Calculated properties

According to PET-MAD-S 1.6 (machine-learned potential), In₃Al₂P₅ (R3m, no. 160) has a single-crystal elastic constant C44 of 31.88 GPa, a ν_VRH of 0.282, an empirically estimated Vickers hardness of 5.373 GPa, a vL (polycrystal) of 5.485 km s⁻¹, a shear sound speed (polycrystalline) of 3.021 km s⁻¹ and an elastic-constant Debye temperature TD of 349.6 K.
According to MACE-MPA-0 (machine-learned potential), NbRuMo (P3m1) has a single-crystal elastic constant C44 of 71.78 GPa, a ν_VRH of 0.380, a vL (polycrystal) of 5.953 km s⁻¹, a shear sound speed (polycrystalline) of 2.620 km s⁻¹ and an elastic-constant Debye temperature TD of 349.6 K.
According to PET-OMAD-S+D3(BJ) (machine-learned potential), ScSbSe₂Te (R3m, no. 160) has a single-crystal elastic constant C44 of 33.57 GPa and a ν_VRH of 0.226.
At the DFT (PBEsol) level, Ga₄PAs₂Sb (P3m1, no. 156) shows a single-crystal elastic constant C44 of 31.71 GPa, a ν_VRH of 0.257, an empirically estimated Vickers hardness of 5.744 GPa, a vL (polycrystal) of 4.747 km s⁻¹, a shear sound speed (polycrystalline) of 2.716 km s⁻¹ and an elastic-constant Debye temperature TD of 314.1 K.
At the SevenNet-0 (machine-learned potential) level, Cd₃SSe₂ (I4̄m2, no. 119) shows a single-crystal elastic constant C44 of 19.35 GPa, a ν_VRH of 0.366, a vL (polycrystal) of 3.589 km s⁻¹, a shear sound speed (polycrystalline) of 1.649 km s⁻¹ and an elastic-constant Debye temperature TD of 180.7 K.
According to GFN1-xTB (tight binding), Al₃P₂As (P3m1, no. 156) has a single-crystal elastic constant C44 of 29.80 GPa, a ν_VRH of 0.286, an empirically estimated Vickers hardness of 5.214 GPa, a vL (polycrystal) of 6.407 km s⁻¹, a shear sound speed (polycrystalline) of 3.506 km s⁻¹ and an elastic-constant Debye temperature TD of 418.8 K.
At the PET-OMat-S (machine-learned potential) level, GaAl₆As₅Sb₂ (R3m, no. 160) shows a single-crystal elastic constant C44 of 31.35 GPa, a ν_VRH of 0.251, an empirically estimated Vickers hardness of 5.293 GPa, a vL (polycrystal) of 5.156 km s⁻¹, a shear sound speed (polycrystalline) of 2.973 km s⁻¹ and an elastic-constant Debye temperature TD of 334.3 K.
At the PET-OMat-S (machine-learned potential) level, Ge3Hf3N8 (P-6) shows a single-crystal elastic constant C44 of 25.67 GPa, a ν_VRH of 0.385, a vL (polycrystal) of 5.218 km s⁻¹, a shear sound speed (polycrystalline) of 2.255 km s⁻¹ and an elastic-constant Debye temperature TD of 308.1 K.
At the DFT (LDA) level, Cd₃S₂Te (P3m1, no. 156) (remark: doubtful) shows a single-crystal elastic constant C44 of 13.67 GPa, a ν_VRH of 0.392, a vL (polycrystal) of 3.736 km s⁻¹, a shear sound speed (polycrystalline) of 1.577 km s⁻¹ and an elastic-constant Debye temperature TD of 177.3 K.
At the PET-OMat-S (machine-learned potential) level, AlLaFe₂O₆ (R3, no. 146) shows a single-crystal elastic constant C44 of 53.22 GPa, a ν_VRH of 0.314, a vL (polycrystal) of 6.708 km s⁻¹, a shear sound speed (polycrystalline) of 3.495 km s⁻¹ and an elastic-constant Debye temperature TD of 516.5 K.
According to DFT (PBEsol), CdHgTe₂ (P3m1, no. 156) (remark: doubtful) has a single-crystal elastic constant C44 of 10.47 GPa, a ν_VRH of 0.361, a vL (polycrystal) of 2.919 km s⁻¹, a shear sound speed (polycrystalline) of 1.360 km s⁻¹ and an elastic-constant Debye temperature TD of 140.4 K.
According to PET-OMat-S (machine-learned potential), NbAl₅ (R3̄c, no. 167) has a single-crystal elastic constant C44 of 88.26 GPa.
At the PET-MAD-S 1.6 (machine-learned potential) level, CdSiAs2 (P3m1) shows a single-crystal elastic constant C44 of 22.11 GPa, a ν_VRH of 0.328, a vL (polycrystal) of 4.281 km s⁻¹, a shear sound speed (polycrystalline) of 2.167 km s⁻¹ and an elastic-constant Debye temperature TD of 247.6 K.
At the PW91 level, YSc₂N₃ (I4/mmm, no. 139) shows a single-crystal elastic constant C44 of 144.3 GPa, a ν_VRH of 0.194, a vL (polycrystal) of 8.568 km s⁻¹, a shear sound speed (polycrystalline) of 5.282 km s⁻¹ and an elastic-constant Debye temperature TD of 743.3 K.
At the DFT (PBE) level, cubic NbC shows a single-crystal elastic constant C44 of 172.3 GPa, a ν_VRH of 0.221, a vL (polycrystal) of 8.674 km s⁻¹, a shear sound speed (polycrystalline) of 5.189 km s⁻¹ and an elastic-constant Debye temperature TD of 760.0 K. As measured, it has a C44 of 150 GPa (rock salt, single crystal), a Poisson's ratio of 0.21 (fcc) and a Debye temperature of 742 K (from elastic constants, per gram-atom basis, average or preferred value).
At the PET-OMat-S (machine-learned potential) level, SnSi4Ge5 (R3m) shows a single-crystal elastic constant C44 of 38.45 GPa.
According to PET-MAD-S 1.6 (machine-learned potential), Al₂NP (R3m, no. 160) has a single-crystal elastic constant C44 of 61.16 GPa.
At the GFN1-xTB (tight binding) level, Ga₇PAs₆ (R3, no. 146) shows a single-crystal elastic constant C44 of 26.19 GPa, a ν_VRH of 0.283, an empirically estimated Vickers hardness of 4.392 GPa, a vL (polycrystal) of 4.467 km s⁻¹, a shear sound speed (polycrystalline) of 2.455 km s⁻¹ and an elastic-constant Debye temperature TD of 283.2 K.
According to DFT (PBE), Ti3Ag (Pm-3m) has a single-crystal elastic constant C44 of 32.20 GPa, a ν_VRH of 0.386, a vL (polycrystal) of 5.015 km s⁻¹, a shear sound speed (polycrystalline) of 2.159 km s⁻¹ and an elastic-constant Debye temperature TD of 281.7 K.
According to PET-OMat-S (machine-learned potential), Co₂PSb (P6̄m2, no. 187) has a single-crystal elastic constant C44 of 59.17 GPa, a ν_VRH of 0.354, a vL (polycrystal) of 5.311 km s⁻¹, a shear sound speed (polycrystalline) of 2.527 km s⁻¹ and an elastic-constant Debye temperature TD of 346.9 K.
At the GFN1-xTB (tight binding) level, Al₅P₂As₃ (R3m, no. 160) shows a single-crystal elastic constant C44 of 27.47 GPa.
According to DFT (LDA), In₂AlSb₂As (P3m1, no. 156) has a single-crystal elastic constant C44 of 23.30 GPa, a ν_VRH of 0.288, an empirically estimated Vickers hardness of 3.955 GPa, a vL (polycrystal) of 4.062 km s⁻¹, a shear sound speed (polycrystalline) of 2.215 km s⁻¹ and an elastic-constant Debye temperature TD of 237.2 K.
At the PET-OMat-S (machine-learned potential) level, Co₂RuSi₆ (P3̄m1, no. 164) shows a single-crystal elastic constant C44 of 66.34 GPa.
At the PET-OMat-S (machine-learned potential) level, V2NP (R-3m) shows a single-crystal elastic constant C44 of 85.40 GPa, a ν_VRH of 0.349, a vL (polycrystal) of 7.510 km s⁻¹, a shear sound speed (polycrystalline) of 3.615 km s⁻¹ and an elastic-constant Debye temperature TD of 540.2 K.
According to DFT (PBEsol), Hg3SeTe2 (I-4m2) (on the lattice of Cd3SeTe2) (remark: doubtful) has a single-crystal elastic constant C44 of 19.08 GPa, a ν_VRH of 0.378, a vL (polycrystal) of 2.848 km s⁻¹, a shear sound speed (polycrystalline) of 1.261 km s⁻¹ and an elastic-constant Debye temperature TD of 133.4 K.
At the PET-OMat-S+D3(BJ) (machine-learned potential) level, Bi₅SbSe₂Te₇ (P3m1, no. 156) shows a single-crystal elastic constant C44 of 25.21 GPa and a ν_VRH of 0.300.
At the PET-MAD-S 1.6 (machine-learned potential) level, Ga2AlP3 (I-4m2) (on the lattice of Ga2AlAs3) shows a single-crystal elastic constant C44 of 52.94 GPa, a ν_VRH of 0.160, a vL (polycrystal) of 5.849 km s⁻¹, a shear sound speed (polycrystalline) of 3.722 km s⁻¹ and an elastic-constant Debye temperature TD of 429.2 K.
At the MACE-MPA-0 (machine-learned potential) level, Ti₃Pt₃GeSi₂ (P6̄, no. 174) shows a single-crystal elastic constant C44 of 95.59 GPa.
At the Stillinger-Weber (force field) level, Cd₂Hg₂S₃Se (P3m1, no. 156) shows a single-crystal elastic constant C44 of 26.59 GPa, a ν_VRH of 0.293, a vL (polycrystal) of 3.959 km s⁻¹, a shear sound speed (polycrystalline) of 2.142 km s⁻¹ and an elastic-constant Debye temperature TD of 241.2 K.
According to MACE-MPA-0 (machine-learned potential), Li₈SnO₆ (P6₃cm, no. 185) has a single-crystal elastic constant C44 of 50.30 GPa, a ν_VRH of 0.255, a vL (polycrystal) of 6.709 km s⁻¹, a shear sound speed (polycrystalline) of 3.849 km s⁻¹ and an elastic-constant Debye temperature TD of 583.0 K.
At the DFT (LDA) level, W (Im3̄m, no. 229) shows a single-crystal elastic constant C44 of 153.9 GPa, a ν_VRH of 0.295, a vL (polycrystal) of 5.297 km s⁻¹, a shear sound speed (polycrystalline) of 2.856 km s⁻¹ and an elastic-constant Debye temperature TD of 381.5 K. Experimentally, W (Im-3m) has a C44 of 157 GPa (bcc, single crystal), a Poisson's ratio of 0.27 (298 K, typical handbook value, wrought metal), a longitudinal speed of sound of 5.22 km/s (polycrystal, 295 K), a transverse speed of sound of 2890 m/s (298 K, annealed) and a Debye temperature of 383 K (calorimetric, limit T to 0 K).
At the AM05 level, Hg₄SSe₃ (P3m1, no. 156) shows a single-crystal elastic constant C44 of 10.83 GPa, a ν_VRH of 0.390, a vL (polycrystal) of 3.013 km s⁻¹, a shear sound speed (polycrystalline) of 1.278 km s⁻¹ and an elastic-constant Debye temperature TD of 140.3 K.